First-principles data

SnO2 (Fddd, No. 70) / rigid-ion Morse (force field) / volume 24.1 Å^3/atom [experimental value: SnO2 (P42/mnm): volume 11.91 Å³/atom (diffraction)]
alpha-quartz BeF2 (P3_121, No. 152) / GW (G0W0 from PBE) / calculated energy band gap 12.95 eV
paraelectric LiTaO3 / PBE0@PBE / calculated direct band gap 5.864 eV [experimental value: LiTaO3 (R3c): smallest direct gap 4.9 eV (298 K)]
GaB5N4P2 (Amm2, No. 38), at 4.5 GPa / GFN1-xTB (tight binding) / volume 10.5 Å^3/atom
MgCNi3 (Pm-3m, No. 221) / r2SCAN meta-GGA / density of states within about 0.2 eV of the Fermi energy 0.845 states/eV per atom
PdNi (Imma, No. 74) / SevenNet-l3i5 (machine-learned potential) / B_0 168 GPa
TaMoN2 (Imm2, No. 44) / r2SCAN meta-GGA / D_calc 12.08 g/cm3 / mean nearest-neighbor separation 2.183 angstrom / unit-cell parameter a 2.924 angstrom / unit cell dimension b 5.712 angstrom / length of lattice vector c 5.017 angstrom / average of the 6 shortest interatomic distances from the Mo site 2.210 angstrom
LaScO3 (P-3m1, No. 164) / DFT (PBEsol) / unit-cell parameter a 3.680 angstrom / length of lattice vector c 11.46 angstrom / D_calc 5.730 g/cm3 / mean nearest-neighbor separation 2.215 angstrom [experimental value: LaScO3 (perovskite, Pnma): density 5.786 g/cm³ (from unit-cell volume)]
Sn4S5Se3 (R3m), -0.75% uniaxial strain along [1-100] / HSE06@PBE / calculated direct band gap 1.355 eV [experimental value: unstrained SnS1.25Se0.75 (alloy, P-3m1): optical gap 1.71 eV (300 K, piezoreflectance)]
MgGe2WO5 (P3m1), at 0.5 GPa / rVV10 (remark: doubtful) / density of states within about 0.2 eV of the Fermi energy 0.321 states/eV per atom
Ba2TiPbO6 (Amm2, No. 38), -1.5% biaxial strain in the (001) plane / TPSS / m_e* 0.58 m_0
LiPSe2 (Cc, No. 9) / GW (G0W0 from PBE) / calculated energy band gap 1.63 eV
FeCu3Co4Mn4Ni4 (I4mm, No. 107), at 2.5 GPa / r2SCAN meta-GGA / density of states within about 0.4 eV of the Fermi energy 0.683 states/eV per atom / spin polarization near the Fermi level -38.81 % / maximum atom-resolved spin moment 3.325 μB
TaMoO4 (P-6m2, No. 187) / rev-vdW-DF2 / formation energy per atom -2.24 eV atom⁻¹
β′-AuZn / r2SCAN meta-GGA / elastic tensor component C44 51.87 GPa / ν_VRH 0.421 [experimental value: C44 66.6 GPa (single crystal, 0 K, resonant ultrasound spectroscopy)]
wurtzite AlP (P6_3mc, No. 186), on the lattice of GaP / DFT (PBEsol) / ε(0) 10.6 [experimental value: unstrained AlP (zincblende, F-43m): static permittivity 9.8]
cubic SrHfO3 / WC / m_e* 0.46 m_0
WO3 (P-421m) / DFT (PBE) / calculated energy band gap 1.18 eV [experimental value: WO3 (P21/c): band gap 2.8 eV (n-type)]
PbTeO3 (P2_1/m, No. 11), -1% uniaxial strain along [010] / DFT (PBEsol) / volume 17.0 Å^3/atom [experimental value: unstrained PbTeO3 (C2/c): volume 17.79 Å³/atom (diffraction)]
bixbyite Y2O3, +2.4% biaxial strain in the (001) plane / DFT-LDA / calculated energy band gap 3.81 eV [experimental value: unstrained Y2O3 (Ia-3): band gap 5.6 eV (approximate)]
RbNb2O5 (Cmmm), -0.75% biaxial strain in the (001) plane / r2SCAN meta-GGA / unit-cell parameter a 4.115 angstrom / unit cell dimension b 12.43 angstrom / length of lattice vector c 3.939 angstrom / D_calc 5.792 g/cm3 / mean nearest-neighbor separation 2.104 angstrom / distance from niobium to the closest atom in its first coordination shell 1.969 angstrom
LiInS2 (P3m1, No. 156) / DFT (PBEsol) / calculated energy band gap 0.59 eV [experimental value: LiInS2 (Pna21): band gap 3.57 eV (298 K)]
Nb3W3C2N4 (Cm, No. 8), +0.75% biaxial strain in the (001) plane / DFT (PBE) / volume 10.6 Å^3/atom
Ga5PAs2Sb2 (Cm, No. 8) / DFT-LDA / calculated energy band gap 0.18 eV